{"formula": "Sc2TeS2", "sg": "#70", "xc": "r²SCAN", "bulk modulus K [GPa]": 57}
{"formula": "ordered MgSn0.5Ge0.5N2", "sg": "#121", "xc": "r²SCAN", "rigidity modulus [GPa]": 78, "Young's modulus [GPa]": 199}
{"formula": "Sn2CuAs3", "sg": "#9", "xc": "optB86b-vdW", "total magnetic moment per atom [Bohr magnetons per atom]": 0.0}
{"formula": "CoSr2O4(110) surface", "sg": "#139", "xc": "r²SCAN", "surface energy [J m⁻²]": 0.8}
{"formula": "Al3ReTi2", "sg": "#194", "xc": "r²SCAN", "average volume per atom [Å^3/atom]": 16}
{"formula": "Ti4SiC2", "sg": "#63", "xc": "r2SCAN+DMFT at 600 K with a fixed double counting", "DMFT magnetic-ion character of the band-edge states (lesser of the two edge values, 0 if there is no gap or a broad band defines it) [%]": 0.00}
{"formula": "Y2O3", "sg": "#167", "observed": "Y2O3 (Ia-3): volume = 14.91 Å³/atom (diffraction)", "xc": "r²SCAN", "average volume per atom [Å^3/atom]": 15}
{"formula": "MnTi4Sb2", "sg": "#140", "xc": "r²SCAN", "total magnetic moment per atom [Bohr magnetons per atom]": 0.1}
{"formula": "RbBSe3", "sg": "#14", "xc": "diffusion Monte Carlo on cohesion (with LDA's fixed nodes, against r2SCAN)", "diffusion Monte Carlo correction to the cohesive energy [eV atom⁻¹]": 0.04}
{"formula": "Ni4As3SeS4", "sg": "#146", "xc": "r²SCAN", "formation energy per atom [eV atom⁻¹]": -0.4}
{"formula": "Li4FeSbO6", "sg": "C2", "xc": "r2SCAN+U", "maximum local moment m_max [Bohr magnetons]": 4.00, "saturation magnetization [T]": 0.00, "lowest energy among non-FM spin configurations, referenced to FM [meV per magnetic atom]": -2}
{"formula": "CuY", "sg": "#63", "observed": "CuY (Pm-3m): bulk modulus = 70.1 GPa (single crystal, from measured single-crystal elastic constants)", "xc": "r²SCAN", "bulk modulus K [GPa]": 70}